{"formula": "NbTa2N5", "sg": "Cmc2_1, No. 36", "xc": "GGA-PBEsol", "V/N [Å³/atom]": 12.7}
{"formula": "ordered In0.6Ga0.4As0.6Sb0.4", "sg": "R3m, No. 160", "xc": "r2SCAN meta-GGA", "V/N [Å³/atom]": 28.8}
{"formula": "ordered Ba2GeSe2Te0.5S1.5", "sg": "Pm, No. 6", "xc": "MACE-MPA-0 (machine-learned potential)", "V/N [Å³/atom]": 32.4}
{"formula": "AlAsO4", "sg": "I-4", "xc": "MACE-MPA-0 (machine-learned potential)", "V/N [Å³/atom]": 17.6, "experimental value": "AlAsO4 (P3121): volume 13.61 Å³/atom (173 K, diffraction)"}